C4H4O2 (P21): calculated and measured properties

Volume. In the lab it is 10.37 Å³/atom (118 K, diffraction), 10.73 Å³/atom (262 K, diffraction) and 10.77 Å³/atom (262 K, diffraction). Calculations give 9.345 Å³/atom with r2SCAN+rVV10, 10.2 Å³/atom with HSE06+D3, 9.86 Å³/atom with r2SCAN+D3(BJ)-ATM, 9.759 Å³/atom with r2SCAN+D3(BJ), 9.851 Å³/atom with rVV10 and 8.791 Å³/atom with DFT (LDA).